Q: What does r²SCAN+D4 give for a Bi-on-As substitution (site 2 of 2) in Ga₇P₃As₄ (R3) (sublattice concentration 1/8) (remark: doubtful: it includes the strain energy of another functional's geometry)?
A: The substitution energy is 1.46 eV.

Task: estimate the DD-RSH-CAM result for a neutral vacancy on the F sublattice (site 1 of 3) in MgInF₅ (C2/c) (28-atom supercell) (remark: doubtful: differences from other cells or methods may come from unequal k-meshes, smearings or other settings).
Answer: largest spin moment on one atom 0.157 μB

Q: What does PBEsol give for a neutral Pd-on-Ni antisite (site 2 of 2) in PdNi3B2 (Fmm2) (36-atom cell)?
A: The density of states within about 0.4 eV of the Fermi level is 0.575 states/eV per atom.

Q: What does r²SCAN+SOC give for Sn substituting for Mg (next to 3 Ag, 4 Au, 6 Mg and 1 Rh) in Mg4RhAu2Ag (R-3m) (1 in 16) (remark: doubtful: it includes the strain energy of another functional's geometry)?
A: The substitution energy is 0.70 eV.

Q: What does MACE-MPA-0 (machine-learned potential) give for Sr₃NiAg (C2/m)?
A: The volume is 35.5 Å³ per atom.

Task: estimate the HSE06 result for spinel CdAl₂O₄ (Fd3̄m).
Answer: formation energy -2.54 eV per atom
Experiment gives CdAl2O4 (Fd-3m) a formation enthalpy of -1917 kJ/mol, or -2.838 eV/atom (298 K, Kubaschewski's thermochemical tables).

Task: estimate the PBEsol result for a Ga-on-Ge substitution in IrGe₂ (Fm3̄m) (sublattice concentration 1/16).
Answer: density of states within about 0.4 eV of the Fermi level 0.468 states/eV per atom

Q: What does MACE-MPA-0 (machine-learned potential) give for an Au-on-Ag substitution in Co₄AgAl₅ (P4/mmm) (sublattice concentration 1/4)?
A: The substitution energy is -0.49 eV.

Task: estimate the r2SCAN result for Ag₃BiS₂Se₂ (P1).
Answer: volume 26.5 Å³ per atom

Q: What does HSE06 give for Pd₅Au (C2/m)?
A: The calculated band gap is 0.00 eV.

Q: What does r²SCAN+rVV10 give for the V₂Mo₃Cr₄(101̄0) surface (P3̄m1) (10.9 Å slab)?
A: The surface energy is 3.72 J/m².

Task: estimate the HSE06 result for a H-on-O substitution (site 1 of 3) in thortveitite-type Ca₂As₂O₇ (C2/m) (sublattice concentration 1/21).
Answer: lattice constant a 7.077 Å, lattice constant b 9.397 Å, lattice constant c 4.948 Å and change in volume per atom 0.826 %

Task: estimate the rev-vdW-DF2 result for Ge₄SSe₂Te (Pm).
Answer: lattice constant a 4.455 Å, lattice constant b 3.920 Å, lattice constant c 11.12 Å and β of the conventional cell 90.49 °

Task: estimate the PBEsol result for a neutral vacancy on the Zn sublattice (12-fold site) in LaPt₄Zn₆ (P6̄m2) (33-atom supercell).
Answer: density of states within about 0.4 eV of the Fermi level 0.369 states/eV per atom

Task: estimate the r²SCAN+SOC result for the LaY₅As₆(010) surface (C2/m) (18.5 Å slab).
Answer: work function 3.91 eV

Task: estimate the r2SCAN result for a neutral Mg interstitial in Mg₃AuN (Pm3̄m) (40-atom supercell) (remark: doubtful).
Answer: density of states within about 0.4 eV of the Fermi level 0.288 states/eV per atom

Task: estimate the DD-RSH-CAM result for a neutral vacancy on the Ca sublattice in double perovskite Ca₂FeSbO₆ (40-atom supercell) (remark: not the ground state; doubtful).
Answer: calculated widest gap near the Fermi level 2.784 eV

Task: estimate the r²SCAN-L result for a Hf-on-Zr substitution in ZrPd₆In (P4/mmm) (sublattice concentration 1/4) (remark: doubtful: the average over energy may be far from the value at the Fermi level itself, and can even change the other way).
Answer: density of states within about 0.4 eV of the Fermi level 0.399 states/eV per atom

Task: estimate the HSEsol result for Y₃CuZnAg (I4/mmm) (remark: doubtful: the k-mesh, or the interpolation on it, may be too coarse).
Answer: energy of mixing from Y3CuZn2 and Y3CuAg2 in the P4/mmm structure 7.838 meV/atom

Task: estimate the r²SCAN+rVV10 result for the (111) surface of MnIr3 (Pm-3m) (6.5 Å film).
Answer: magnetic moment 0.82 μB per atom

Task: estimate the MS-B86bl result for the Ti₅MoC₆(010) surface (C2/m) (13.7 Å slab).
Answer: density of states within about 0.2 eV of the Fermi level 0.326 states/eV per atom

Q: What does PBEsol give for the V₂CrB₆(101̄0) surface (P6/mmm) (8.9 Å slab)?
A: The density of states within about 0.2 eV of the Fermi level is 0.572 states/eV per atom and the largest spin moment on one atom is 0.000 μB.

Q: What does HSE06 give for a neutral vacancy on the Mg sublattice (next to 2 Ag, 5 La, 4 Mg and 1 Rh) in Mg₄La₂RhAg (Amm2) (32-atom supercell, referenced to the pure elements) (remark: doubtful: it includes the strain energy of another functional's geometry)?
A: The formation energy is 1.62 eV.

Task: estimate the MACE-MPA-0 (machine-learned potential) result for a neutral Ga-on-Ti antisite defect in Ti₂RhPtGa₂ (P6̄m2) (36-atom supercell, referenced to the pure elements).
Answer: formation energy 1.31 eV

Task: estimate the r2SCAN result for Ru₃Pt₅ (P4/mmm).
Answer: lattice constant a 2.723 Å and lattice constant c 15.74 Å

Task: estimate the HSE12s result for the CsZnAs(010) surface (C2/m) (4.2 Å slab).
Answer: ionization energy 3.35 eV

Task: estimate the r²SCAN+D3(BJ)-ATM result for La3CuO6 (P2/m) (remark: doubtful).
Answer: electron effective mass 2.11 electron masses

Q: What does PBEsol give for Th2Pd2In (P4/mbm)?
A: The density of states within about 0.4 eV of the Fermi level is 0.706 states/eV per atom.

Q: What does PBEsol give for the InPd₄Sb₃(010) surface (Imm2) (11.2 Å slab)?
A: The density of states within about 0.2 eV of the Fermi level is 0.658 states/eV per atom.

Q: What does HSE06 give for the (100) surface of Sr2ScO3Cl (P4/nmm) (10.2 Å film)?
A: The ionization energy is 5.26 eV.

Q: What does MACE-MPA-0 (machine-learned potential) give for the Sc₂ZrO(112̄0) surface (P6₃/mmc) (6.3 Å slab)?
A: The surface energy is 1.42 J/m².

Task: estimate the r2SCAN result for a neutral Sr vacancy in Sr2Pd4CuSi3 (P-4m2) (30-atom cell).
Answer: mean outward shift of the defect site's first shell of neighbours -0.080 Å and largest shift of a host atom 0.595 Å